When a sheet of MoSTe (space group Cm) (1 layer) is calculated with r2SCAN, the ionisation energy is 5.3 eV. When the (001) surface of Na3SbS4 (space group I-43m) (14.2 Å film) is calculated with LDA, the ionisation energy is 6.2 eV. We ran HSE06 on the (110) face of zinc blende cadmium(II) telluride (space group F-43m) (film thickness 11.6 Å) and found that its ionisation energy is 5.7 eV. Experimentally, it has an ionisation energy of 5.8 eV ((110) face). When the (100) face of LiBiSeTe (space group Pmn21) (film thickness 6.7 Å) is calculated with SCAN, the ionisation energy is 5.1 eV. When the (100) surface of Zn3SSe2 (space group Cmc21) (17.6 Å film) is calculated with PBEsol, the ionisation energy is 5.8 eV. We ran PBE on the (010) face of In2GaP2As (space group Imm2) (film thickness 6.2 Å) and found that its ionisation energy is 5.0 eV. When the (11-20) face of Mg2Hg2S3Se (space group R3m) (film thickness 10.5 Å) is calculated with PBE, the ionisation energy is 5.9 eV. We ran optB88-vdW on a (11-20) film of AlBN2 (about 7 Å thick (on the ordered crystal's own axes), with Sc for the outermost Al) and found that its ionisation energy is 3.6 eV. We ran PBEsol+D3(BJ)+SOC on a 2D form of Janus SnSSe (space group P3m1) (2-layer-thick film) (remark: doubtful) and found that its ionisation energy is 6.2 eV. We ran HSE06 on the (110) face of zinc blende indium(III) antimonide (film thickness 6.9 Å) and found that its ionisation energy is 5.0 eV. When it is measured, the ionisation energy is 4.77 eV (single crystal, (110) face, photoelectric threshold). We ran PBEsol on the (010) face of YScIn2N4 (space group Cm) (film thickness 6.6 Å) and found that its ionisation energy is 4.1 eV. We ran PBE on the (001) face of SnSiO4 (space group P21) (film thickness 9.4 Å) and found that its ionisation energy is 8.2 eV. We ran PBE on the (100) surface of YSc4N5 (space group C2/m) (9.4 Å film) and found that its ionisation energy is 3.8 eV. We ran PBE on the (11-20) face of ScGaN2 (space group P3m1) (film thickness 6.7 Å) and found that its ionisation energy is 4.2 eV. When a 2D form of tetradymite-type Sb2SeTe2 (3-layer-thick film) is calculated with HSE03, the ionisation energy is 4.8 eV. When the (0001) face of hexagonal diamond elemental tin (7.6 Å slab, dangling bonds saturated with H) is calculated with r2SCAN+SOC, the ionisation energy is 4.5 eV.